TiTaRe2 (space group Pmmm), +1% biaxial strain in the (010) plane | DFT-r2SCAN | DOS within ~0.2 eV of E_F: 0.463 states/eV per atom
ordered Si0.5Ge0.5 (space group P63/mmc) | DFT-PBEsol | DOS within ~0.2 eV of E_F: 0.364 states/eV per atom | energy relative to the Cm phase: 250.2 meV per atom
ZrTaCN (space group R3m) | DFT-PBE | DOS within ~0.2 eV of E_F: 0.297 states/eV per atom | mean carrier speed at the Fermi energy: 7.515 10⁵ m/s
Al7Ag (space group R-3m), with the lattice vectors of CuAl7 | DFT-PBE | DOS within ~0.2 eV of E_F: 0.369 states/eV per atom
WMg (space group Cmmm), under biaxial strain of +1.5% in the (001) plane, other dimensions fixed | SCAN | DOS within ~0.2 eV of E_F: 0.524 states/eV per atom | mean carrier speed at the Fermi energy: 5.157 10⁵ m/s | ΔE vs. the undeformed cell: 9.932 meV per atom | mean in-plane stress σ_∥ (positive = tensile): 6.286 GPa
NiCoFe (space group Imm2), -1% strain applied along the [010] axis | DFT-PBEsol | DOS within ~0.2 eV of E_F: 1.135 states/eV per atom | mean carrier speed at the Fermi energy: 2.442 10⁵ m/s | spin polarization around the Fermi energy: -67.75 % | largest single-site spin moment (m_max): 2.516 μB | ΔE vs. the undeformed cell: 0.514 meV per atom | longitudinal stress in uniaxial tension (+) or compression (−): -1.544 GPa
HfTiN2 (space group P-3m1), on the lattice of HfMoN2 | DFT-PBE | DOS within ~0.2 eV of E_F: 0.533 states/eV per atom | mean carrier speed at the Fermi energy: 4.208 10⁵ m/s
L21 CrMn2Al (space group Fm-3m) | DFT (LDA) | DOS within ~0.2 eV of E_F: 0.832 states/eV per atom | mean carrier speed at the Fermi energy: 2.397 10⁵ m/s | spin polarization around the Fermi energy: -40.40 % | largest single-site spin moment (m_max): 0.676 μB
Al2MgCGe (space group P3m1), -2.4% strain applied along the [0001] axis | SCAN | DOS within ~0.2 eV of E_F: 0.111 states/eV per atom
TiSi (space group Pm-3m), pressurized to 1.5 GPa | DFT-PBEsol | DOS within ~0.2 eV of E_F: 1.515 states/eV per atom | mean carrier speed at the Fermi energy: 2.603 10⁵ m/s
SnVS4 (space group P2/m), +3% (100) biaxial strain | rVV10 | DOS within ~0.2 eV of E_F: 0.508 states/eV per atom | spin polarization around the Fermi energy: 56.77 % | largest single-site spin moment (m_max): 0.839 μB
WReO6 (space group P4/mmm), +1.5% biaxial strain in the (001) plane, other dimensions held | DFT-PBEsol | DOS within ~0.2 eV of E_F: 0.174 states/eV per atom
VTiGe2Si2 (space group F222) | rSCAN | DOS within ~0.2 eV of E_F: 0.339 states/eV per atom
ReMoS2Te2 (space group P3m1), +1.6% strain applied along the [0001] axis | PBE+D3(BJ) | DOS within ~0.2 eV of E_F: 0.430 states/eV per atom | ΔE vs. the undeformed cell: 0.992 meV per atom | longitudinal stress in uniaxial tension (+) or compression (−): 0.985 GPa
Li2PtGa (space group F-43m) | DFT-PBE | DOS within ~0.2 eV of E_F: 0.347 states/eV per atom | mean carrier speed at the Fermi energy: 8.494 10⁵ m/s | free-carrier plasma energy averaged over all directions: 7.214 eV | product of resistivity and electron mean free path, averaged over directions: 8.847 10⁻¹⁶ Ω m²
NiCu (space group P-6m2) | revPBE (remark: doubtful) | DOS within ~0.2 eV of E_F: 0.812 states/eV per atom | spin polarization around the Fermi energy: -24.19 %
Ru3LuB2 (space group P6/mmm), -1.5% (0001) biaxial strain | WC | DOS within ~0.2 eV of E_F: 0.607 states/eV per atom
VNbSiGe (space group Pmmm) | DFT-PBE | DOS within ~0.2 eV of E_F: 0.654 states/eV per atom | mean carrier speed at the Fermi energy: 4.863 10⁵ m/s
rutile MoO2 (space group P42/mnm) | DFT (LDA) (remark: doubtful) | DOS within ~0.2 eV of E_F: 1.223 states/eV per atom
L12 FePd3 (space group Pm-3m) | DFT-PBE | DOS within ~0.2 eV of E_F: 0.872 states/eV per atom | mean carrier speed at the Fermi energy: 3.016 10⁵ m/s | spin polarization around the Fermi energy: -48.23 % | Hill shear modulus: 67.20 GPa | Hill-averaged Young's modulus: 178.1 GPa | c11: 225.9 GPa [experiment: C11 206 GPa (L12 ordered (Cu3Au type), 80 K)]
HgPt3 (space group Pm-3m), under biaxial strain of +1.6% in the (111) plane, other dimensions fixed | DFT-r2SCAN | DOS within ~0.2 eV of E_F: 0.982 states/eV per atom | mean carrier speed at the Fermi energy: 3.889 10⁵ m/s | ΔE vs. the undeformed cell: 11.08 meV per atom | mean in-plane stress σ_∥ (positive = tensile): 6.383 GPa
MnP-type PtGe (space group Pnma) | DFT-PBE | DOS within ~0.2 eV of E_F: 0.255 states/eV per atom
MoNbN2 (space group P-3m1), -3% strain applied along the [0001] axis | revTPSS | DOS within ~0.2 eV of E_F: 0.400 states/eV per atom
AgCu2Au (space group P3m1), +2.4% biaxial strain in the (10-10) plane, other dimensions held | DFT (LDA) | DOS within ~0.2 eV of E_F: 0.286 states/eV per atom | mean carrier speed at the Fermi energy: 11.60 10⁵ m/s